DFT results

At the DFT (PBEsol) level, LiGaS2 [Cm] shows a bulk elastic modulus of 62 GPa.

According to SevenNet-0 (machine-learned potential), the Mg-Au-Ag compound Mg2Au2Ag [P4/mbm, tetragonal] has a bulk elastic modulus of 72 GPa.

According to PET-OMat-S (machine-learned potential), C3Si2Ta [Cmc2_1, orthorhombic] has a bulk elastic modulus of 205 GPa.

According to MACE-MPA-0 (machine-learned potential), MgSc3Pd2 [P4/mmm] has a bulk elastic modulus of 65 GPa.

At the HSE06 hybrid DFT level, hafnium tantalum antimonide (HfTaSb2) [P2_1, monoclinic] shows a bulk elastic modulus of 141 GPa.

At the DFT (PBEsol) level, Ag2CdSeSiTe3 [Cm, monoclinic] shows a bulk elastic modulus of 48 GPa.

According to PET-OMat-S+D3(BJ) (machine-learned potential), vacancy-ordered double perovskite Br6Rb2Ti has a bulk elastic modulus of 14 GPa.

At the SevenNet-0 (machine-learned potential) level, strontium aluminum tin oxide (Sr3Al2SnO9) [P-3m1, trigonal] shows a bulk elastic modulus of 149 GPa.

At the DFT (PBEsol) level, Br4HgInPbTl [Cm, monoclinic] shows a bulk elastic modulus of 20 GPa.

At the PET-OMat-S (machine-learned potential) level, hafnium tantalum silicide (HfTaSi) [Ima2, orthorhombic] shows a bulk elastic modulus of 171 GPa.

At the r2SCAN meta-GGA level, potassium lithium silver selenide (K2LiAgSe2) [P-4m2, tetragonal] shows a bulk elastic modulus of 30 GPa.

According to EAM (force field), Ag8Al [I4/mmm] has a bulk elastic modulus of 100 GPa.

According to PET-OMat-S (machine-learned potential), Ge6Sc3Si6Y [Cm, monoclinic] has a bulk elastic modulus of 80 GPa.

At the HSE06 hybrid DFT level, Sr4PSbI2 [P2/m] shows a bulk elastic modulus of 26 GPa.

At the DFT (PBEsol) level, MgW4Ir5 [P4/mmm] shows a bulk elastic modulus of 286 GPa.

According to MEAM (force field), the Ti-Ni-Al compound TiNiAl2 [Cmcm, orthorhombic] (remark: doubtful: it relaxed to a cell whose proportions differ from the given one's by over 8%) has a bulk elastic modulus of 148 GPa.

At the r2SCAN meta-GGA level, iron gold antimonide (FeAuSb4) [P2_1/c, monoclinic] shows a bulk elastic modulus of 85 GPa.

At the EAM (force field) level, Pd3Au4 [Immm] shows a bulk elastic modulus of 175 GPa.

At the PET-OMAD-S (machine-learned potential) level, copper silicide (Cu5Si) [P-62m, hexagonal] shows a bulk elastic modulus of 145 GPa.

According to MACE-MPA-0 (machine-learned potential), Al2SeSi [I-42d, tetragonal] has a bulk elastic modulus of 72 GPa.

At the DFT (PBEsol) level, cesium rhodium oxide (Cs4RhO4) [C2/m, monoclinic] shows a bulk elastic modulus of 26 GPa.

According to EAM (force field), the Mg-Zr-Ag compound MgZrAg [P4/nmm, tetragonal] (remark: doubtful: it relaxed to a cell whose proportions differ from the given one's by over 8%) has a bulk elastic modulus of 68 GPa.

At the MACE-MPA-0 (machine-learned potential) level, the Mo-Pd-Cu-Ag compound Mo2Pd10CuAg3 [Amm2, orthorhombic] shows a bulk elastic modulus of 154 GPa.

According to EAM (force field), the Pd-Au compound PdAu7 [Fm-3m, cubic] has a bulk elastic modulus of 171 GPa.

At the SevenNet-0 (machine-learned potential) level, HgMg2Se2Te [Cmc2_1, orthorhombic] shows a bulk elastic modulus of 40 GPa.

According to MACE-MPA-0+D3(BJ) (machine-learned potential), strontium nickel hydride (SrNiH6) [R-3m, rhombohedral] has a bulk elastic modulus of 46 GPa.

At the PET-OMat-S (machine-learned potential) level, BCCoGd [Cc, monoclinic] shows a bulk elastic modulus of 148 GPa.

When Sb2SeTe2 (R-3m) is measured, the bulk modulus is 44 GPa (powder, high-pressure X-ray diffraction). At the PET-OMAD-S+D3(BJ) (machine-learned potential) level, Sb2SeTe2 [P-1, triclinic] shows a bulk elastic modulus of 48 GPa.

According to DFT (PBEsol), C3GaGe3N [Pm, monoclinic] has a bulk elastic modulus of 184 GPa.

According to DFT (PBEsol), the Hf-Pd-Ni-Al compound Hf2PdNi3Al2 [P3m1, trigonal] has a bulk elastic modulus of 168 GPa.

According to MACE-MPA-0 (machine-learned potential), LuBiO2 [R-3m] has a bulk elastic modulus of 125 GPa.

At the DFT (PBEsol) level, the Y-Ni-Zn compound YNi2Zn [Pmma, orthorhombic] shows a bulk elastic modulus of 104 GPa.